1. LaBiAl₂O₆ (space group #155), (0001) biaxial strain, ε = -1%: r²SCAN+D3(BJ)-ATM calculated VBM–CBM gap 3.30 eV
2. MnGeO3 (space group R3c), -1.2% biaxial strain in the (0001) plane: DFT-PBE calculated VBM–CBM gap 0.00 eV
3. WSSe (space group #187): HSE06@PBE calculated VBM–CBM gap 1.30 eV [experimental value: WSSe (P3m1): optical gap = 1.84 eV (film, 1 layer, photoluminescence band centre)]
4. LiNbO3 (space group C2/m): HSE06@PBE calculated VBM–CBM gap 5.60 eV [experimental value: LiNbO3 (R3c): optical gap = 3.8 eV (single crystal, onset of fundamental absorption, approximate)]